Calculated properties

crystal & symmetry & case & method & remark & result & measured \\
\hline
cadmium diarsenide & I4₁22 & - & r²SCANh & - & theoretical widest gap near the Fermi level 1.078 eV; theoretical gap between filled and empty levels 1.078 eV & band gap 1.0 eV (298 K) \\
Ba₅Sb₄ & P2₁/c & point defect Pb_Sb (7-fold site), 1/16 substitution & r²SCAN+rVV10 & - & theoretical widest gap near the Fermi level 0.350 eV; theoretical gap between filled and empty levels 0.350 eV & - \\
chalcopyrite magnesium silicon arsenide & - & point defect Cu_Si, 1/10 substitution & DFT-HSE06 & - & theoretical widest gap near the Fermi level 0.977 eV; theoretical gap between filled and empty levels 0.000 eV & undoped MgSiAs2 (I-42d): optical gap 1.83 eV (at an unstated temperature) \\
Ga₄CaO₇ & C2/c & point defect Ge_Ga (site 1 of 2), 1/8 substitution & r²SCAN+rVV10 & - & theoretical widest gap near the Fermi level 3.042 eV; theoretical gap between filled and empty levels 0.000 eV & - \\
GaInCu₂Se₄ & I-42m & point defect Ge_Ga, 1/4 substitution & DFT-HSE06 & - & theoretical widest gap near the Fermi level 0.352 eV; theoretical gap between filled and empty levels 0.000 eV & - \\
CaH₂F₄ & Fddd & point defect V_F×, periodic cell with 28 atoms & DFT-PBEsol & doubtful & theoretical widest gap near the Fermi level 2.694 eV & - \\
TiZrHf₂S₈ & P3m1 & point defect V_Hf× (site 1 of 2), periodic cell with 36 atoms & HSE06+D3(BJ) & - & theoretical widest gap near the Fermi level 1.222 eV; theoretical gap between filled and empty levels 1.222 eV & - \\
Al₆N₂P₃As & Cm & point defect O_N (site 1 of 2), 1/6 substitution & DFT-HSE06 & doubtful & theoretical widest gap near the Fermi level 0.527 eV & - \\
SnZrS₃Se & P3m1 & point defect Ta_Zr (site 2 of 2), 1/6 substitution & HSE06+D3(BJ) & doubtful & theoretical widest gap near the Fermi level 0.614 eV; net spin moment of the cell 0.500 μB; largest spin moment on one atom 0.143 μB & - \\
HfCs₂BrI₅ & I4mm & - & HSE06+SOC & - & theoretical widest gap near the Fermi level 2.701 eV; theoretical gap between filled and empty levels 2.701 eV & - \\
Sn₃Zr₂Se₁₀ & C2/m & point defect V_Sn× (site 2 of 2), periodic cell with 30 atoms & HSE06+D3(BJ) & doubtful: the cell, or its vacuum, may be too small for this result & theoretical widest gap near the Fermi level 1.326 eV; theoretical gap between filled and empty levels 1.326 eV & - \\
Sr2AgCuAs2 & P-6m2 & - & r²SCAN+rVV10 & - & theoretical widest gap near the Fermi level 0.253 eV; theoretical gap between filled and empty levels 0.253 eV & - \\
ScLuLa₄O₉ & Cm & point defect Cl_O (site 1 of 9), 1/18 substitution & DFT-PBEsol & - & theoretical widest gap near the Fermi level 3.047 eV; theoretical gap between filled and empty levels 0.408 eV & - \\
CdHg2ZnTe4 & P-42m & Ga substituting for Zn, 1 in 4 & DFT-HSE06 & - & theoretical widest gap near the Fermi level 0.589 eV; theoretical gap between filled and empty levels 0.000 eV & - \\
CdCa₂I₆ & P-31m & point defect V_I×, periodic cell with 27 atoms & HSE06+D3(BJ) & - & theoretical widest gap near the Fermi level 2.307 eV; theoretical gap between filled and empty levels 0.000 eV & - \\
Al₃GaP₃As & Pm & - & DFT-r2SCAN & - & theoretical widest gap near the Fermi level 1.674 eV; theoretical gap between filled and empty levels 1.674 eV & - \\